DFT results

Q: What does DFT-LDA give for RbSnBi (P63mc)?
A: The average volume per atom is 37.9 A^3/atom.

Q: What does r²SCAN+rVV10 give for Rh5Cu3 (Cmmm)?
A: The D(E) averaged from about 0.2 eV below to about 0.2 eV above E_F is 1.237 states/eV per atom.

Q: What does TASK give for RbNdS2 (#166)?
A: The max. atomic spin moment m_s is 2.990 μ_B.

Task: estimate the PBEsol+D3 result for C22H12S2 (#4).
Answer: effective mass of electrons 2.44 mₑ

Task: estimate the PBEsol+SOC result for NpB2C (#166) (remark: doubtful).
Answer: magnetic moment 0.54 μ_B/atom

Q: What does HSE06 hybrid DFT give for La2MnPd3P4 (#115) (remark: not the ground state; doubtful)?
A: The elastic stiffness c44 is 50.06 GPa, the Hill-averaged Poisson ratio is 0.321, the polycrystalline longitudinal sound velocity is 4.988 km s⁻¹, the polycrystalline transverse sound velocity is 2.559 km s⁻¹ and the elastic Debye temperature θ_D is 324.8 K.

Task: estimate the MACE-MPA-0 (machine-learned potential) result for Ti3Co4Al (#123).
Answer: elastic stiffness c44 88.23 GPa, Hill-averaged Poisson ratio 0.330, polycrystalline longitudinal sound velocity 6.258 km s⁻¹, polycrystalline transverse sound velocity 3.153 km s⁻¹ and elastic Debye temperature θ_D 450.4 K

Q: What does PET-OMat-S (machine-learned potential) give for Hf5Cd3 (#123) (remark: without LO-TO splitting)?
A: The top zone-centre optical mode is 153 1/cm.

Q: What does DFT (PBEsol) give for MnFe6 (#12) (remark: not the ground state; doubtful)?
A: The average volume per atom is 10.0 A^3/atom.

Q: What does DFT (PBEsol) give for IrCo4Al2 (R3m) (on the lattice of IrCo4Ni2)?
A: The magnetic moment is 0.66 μ_B/atom.

Q: What does HSE06+BSE give for BaBi2Al2O7 (#155) (-3% uniaxial strain along [0001])?
A: The lowest direct exciton binding energy is 0.725 eV, the E_opt (first bright exciton) is 3.873 eV and the n(589 nm) with excitonic effects is 2.038.

Q: What does r2SCAN meta-GGA give for Cu2TlIn5P4S4 (#121) (remark: doubtful: the gap is so narrow that the bands may be crossed or inverted)?
A: The calculated minimum vertical band gap is 0.107 eV.

Task: estimate the r2SCAN meta-GGA result for ordered Mg0.125Zn0.875O (#8).
Answer: average volume per atom 11.9 A^3/atom

Task: estimate the PET-OMat-S (machine-learned potential) result for AgNaAl2Te4 (#82).
Answer: elastic stiffness c44 13.41 GPa, Hill-averaged Poisson ratio 0.379, polycrystalline longitudinal sound velocity 3.189 km s⁻¹, polycrystalline transverse sound velocity 1.409 km s⁻¹ and elastic Debye temperature θ_D 147.3 K

Task: estimate the r2SCAN meta-GGA result for HfTi4N5 (I4/mmm) (+0.75% uniaxial strain along [110]).
Answer: lattice constant a 3.055 Å, lattice parameter c 21.52 Å, density 7.275 g/cm3, mean distance to the closest neighbouring atom 2.097 Å, minimum first-shell distance around Ti 2.061 Å and distance from Ti to its farthest first-shell neighbor 2.275 Å

Task: estimate the r²SCAN+rVV10 result for C6H23N3NiO7Te (#2).
Answer: effective mass of electrons 2.46 mₑ

Q: What does Stillinger-Weber (force field) give for ordered Cd0.4Hg0.6S0.4Se0.6 (#8) (-3.6% biaxial strain in the (100) plane)?
A: The average volume per atom is 25.6 A^3/atom.

Task: estimate the HSE06+D3(BJ) result for C5H10N2O5 (#15).
Answer: effective mass of electrons 5.43 mₑ

Q: What does DFT (PBEsol) give for beta1-Cu3Al (#225) (+1.5% biaxial strain in the (110) plane)?
A: The average volume per atom is 12.3 A^3/atom.

Task: estimate the DFT (PBEsol) result for BeSiSb2 (#25).
Answer: average volume per atom 24.2 A^3/atom

Q: What does r²SCAN+rVV10 give for orthorhombic GeS (#62) (+3.6% shear strain between [010] and [001])?
A: The directionally averaged hole effective mass (harmonic mean) is 1.028 mₑ, the 50th-percentile optical transition energy is 4.397 eV, the strain energy per atom is 3.631 meV per atom and the shear stress is 1.537 GPa.
In experiments on unstrained GeS (orthorhombic layered, Pnma), the hole mass is 1.59 m_e (along b, 77 K, ARPES).

Q: What does DFT (PBEsol) give for In2AlAs3 (Cmcm) (on the lattice of In2AlSb3)?
A: The reflectivity R(λ = 589 nm) is 61.08 %, the refractive index n (λ = 589 nm) is 3.811, the k (589 nm) is 4.003, the refractive index n (λ = 193 nm) is 0.874 and the k (193 nm) is 2.174.

Q: What does DFT-LDA give for In2BiAs (P-4m2) (on the lattice of In2BiSb)?
A: The K_0 is 29 GPa.

Task: estimate the WC result for RuPt2Ni2Ga5 (P4mm).
Answer: calculated band-gap energy 0.00 eV

Q: What does r²SCAN+D3(BJ) give for C6Cl2N2S4 (P21/c) (at 2 GPa) (remark: without LO-TO splitting)?
A: The top zone-centre optical mode is 1574 1/cm.

Q: What does PET-OMat-S (machine-learned potential) give for NbRuCoPt (#47)?
A: The lowest optical-branch frequency at the BZ center (negative for an imaginary mode) is 116.9 1/cm.

Task: estimate the LAK result for ordered SnS0.5Te0.5 (#38).
Answer: calculated minimum vertical band gap 0.587 eV

Q: What does evGW0@r²SCAN give for AgNCO (#63) (remark: doubtful: the step to a band edge, which was taken from another method's bands, may not hold here)?
A: The calculated minimum vertical band gap is 3.972 eV.

Task: estimate the EV93 result for CaAg2SnTe4 (I-42m).
Answer: directionally averaged hole effective mass (harmonic mean) 0.378 mₑ

Q: What does PET-OMAD-S (machine-learned potential) give for LaCuCdAs2 (#156)?
A: The elastic stiffness c44 is 2.49 GPa and the Hill-averaged Poisson ratio is 0.394.

Q: What does r2SCAN meta-GGA give for TaCo4Si5 (P4/mmm)?
A: The elastic stiffness c33 is 353.7 GPa, the elastic stiffness c44 is 65.48 GPa, the Hill-averaged Poisson ratio is 0.398, the polycrystalline longitudinal sound velocity is 6.027 km s⁻¹, the polycrystalline transverse sound velocity is 2.486 km s⁻¹ and the elastic Debye temperature θ_D is 373.2 K.

Task: estimate the PET-MAD-S 1.6 (machine-learned potential) result for B19 TiPt (#51) (-1% biaxial strain in the (100) plane).
Answer: average volume per atom 15.2 A^3/atom
Experimentally, unstrained TiPt (Pm-3m) has a volume of 16.26 Å³/atom (diffraction).